DFT results

Within DFT (PBEsol), MgBa2Cl4I2 in No. 139 is found to have a computed energy gap of 3.55 eV.
Within DFT (PBE), Si3C2 in No. 44 (at 5 GPa) is found to have a volume per atom of 11.7 Å3/atom.
Within SevenNet-0 (machine-learned potential), PTaO4 in Cmmm is found to have a volume per atom of 9.8 Å3/atom.
Ba2HfZrO6 in P4/mmm (at 1.5 GPa) was studied in MACE-MPA-0 (machine-learned potential), where its volume per atom equals 15.0 Å3/atom.
ordered ZnS0.75Se0.25 in No. 156 ((11-20) plane strained biaxially by +1.5%) was studied in Stillinger-Weber (force field), where its energy relative to the unstrained structure equals 3.292 meV/atom and its mean in-plane stress σ∥ (positive = tensile) equals 1.667 GPa.
Experimentally, PtHf (Pm-3m) has a = 3.362 Å (CsCl type). B2 PtHf was studied in DFT (PBE), where its a equals 3.335 Å, its D_calc equals 16.72 g/cm^3 and its mean NN distance equals 2.888 Å.
In the lab, MnTe (P63/mmc) shows a smallest direct gap of 1.3 eV (NiAs type, approximate). alpha-manganese monotelluride was studied in r2SCAN meta-GGA, where its computed minimum direct energy gap equals 1.339 eV.
Lu2Ge2O5 in No. 164 (at 4.5 GPa) was studied in PET-MAD-S 1.6 (machine-learned potential), where its volume per atom equals 13.2 Å3/atom.
Within WC, HgMnTe2 in P-3m1 (remark: doubtful: it includes the strain energy of another functional's geometry) is found to have an E_f of -0.09 eV per atom.
Within DFT (PBE), NaPt3Al in P6/mmm (+1% uniaxial strain along [0001]) is found to have a volume per atom of 17.6 Å3/atom.
TlAuAsCl in No. 156 (at 3 GPa) was studied in rev-vdW-DF2, where its volumetric change equals -11.06 %.
Within r2SCAN meta-GGA, Al6Cu2Rh in No. 12 is found to have a shortest Rh–neighbor distance in the first coordination shell of 2.507 Å and a longest Rh–neighbour distance in the first coordination sphere of 2.798 Å.
Within PET-OMAD-S (machine-learned potential), Pb7SSe3Te3 in No. 8 is found to have an E_f of -0.45 eV per atom.
Within DFT (PBE), MgNb in No. 221 (remark: doubtful; without LO-TO splitting) is found to have an ω_max(Γ) of 262 cm^-1.
Within SCAN, SiC in P-6m2 (remark: doubtful: it includes the strain energy of another functional's geometry) is found to have a ΔE relative to R3m of 1439 meV/atom.
Cu3Ni in No. 123 was studied in DFT (PBEsol), where its D_calc equals 9.322 g/cm^3, its mean NN distance equals 2.486 Å, its a equals 2.506 Å, its unit-cell edge length c equals 7.071 Å and its average of the 12 shortest interatomic distances from the Ni site equals 2.488 Å.
Cu2CaSrSe4 in No. 123 ((100) plane strained biaxially by -2.25%) was studied in revTPSS, where its density of states N(E) averaged over approximately EF ± 0.2 eV equals 0.310 states/eV per atom.
Within optB88-vdW, ordered Ge0.5Si0.5O2 in No. 65 (+2% [010] uniaxial strain) (remark: without LO-TO splitting) is found to have an ω_max(Γ) of 831 cm^-1.
rhombohedral bismuth iron oxide ((0001) plane strained biaxially by -1.5%) was studied in PET-OMat-S (machine-learned potential) (remark: not the ground state), where its energy relative to the unstrained structure equals 5.371 meV/atom and its mean in-plane stress σ∥ (positive = tensile) equals -4.491 GPa.
TiAl2PbO6 in No. 123 (at 2.5 GPa) was studied in mBJ (remark: doubtful), where its average electron effective mass equals 1.10 m0.
CoRuNiSi6 in P3m1 was studied in MACE-MPA-0 (machine-learned potential), where its elastic stiffness coefficient c44 equals 41.59 GPa, its Poisson's ratio (Hill) equals 0.406, its longitudinal sound speed in the polycrystalline material equals 6.412 km/s, its S-wave velocity of the polycrystalline material equals 2.550 km/s and its Debye temperature from elastic constants equals 358.4 K.
Within MACE-MPA-0 (machine-learned potential), Cu3GeO4 in No. 8 (remark: doubtful: it includes the strain energy of another functional's geometry) is found to have an E_f of -0.68 eV per atom.
Measurements on unstrained ZrSiO4 (body-centred tetragonal, I41/amd) find a band gap of 6.5 eV (approximate). Within GW (G₀W₀@PBE), zirconium(IV) silicate in No. 88 (same cell size and shape as ZrGeO4) is found to have a computed energy gap of 5.83 eV.
Experimentally, CdF2 (Fm-3m) has a smallest direct gap of 8.4 eV. Within PBE0, cadmium difluoride in No. 136 is found to have a computed minimum direct energy gap of 5.679 eV.
When CdS (F-43m) is measured, the highest zone-centre phonon is 246 cm⁻¹ (film, 4.1 nm, 100 K, in situ resonant Raman). wurtzite cadmium monosulfide (shear strain of +6.75% between the [11-20] and [0001] directions) was studied in PBE+D3(BJ) (remark: without LO-TO splitting), where its ω_max(Γ) equals 291 cm^-1.
Within DFT-LDA, SnWO5 in Pm (+5.4% shear strain between [100] and [010]) (remark: doubtful: the cells may differ in a second way, such as a distortion that only some of them made, so their differences needn't come from the stated change) is found to have a harmonic mean of the directional hole effective masses of 2.215 m0.
AlB2N3 in No. 12 (at 2 GPa) was studied in r2SCAN+rVV10, where its computed minimum direct energy gap equals 3.588 eV.
Within PBE+U, Ni2Bi2K2O7 in No. 164 is found to have an E_f of -1.36 eV per atom.
Within r2SCAN meta-GGA, WBiLiO6 in No. 74 is found to have an average electron effective mass of 0.76 m0.
Ni2Co2WSi7 in No. 160 ((0001) plane strained biaxially by +1%) was studied in r2SCAN+rVV10, where its density of states N(E) averaged over approximately EF ± 0.4 eV equals 0.312 states/eV per atom, its energy relative to the unstrained structure equals 2.719 meV/atom and its mean in-plane stress σ∥ (positive = tensile) equals 3.468 GPa.
Within DFT (PBEsol), PbK4I6 in No. 55 (+1% [001] uniaxial strain) is found to have a volume per atom of 40.8 Å3/atom.
Within DFT (PBE), Au3Ni6Sr2 in No. 167 is found to have an a of 8.112 Å and a unit-cell edge length c of 20.43 Å.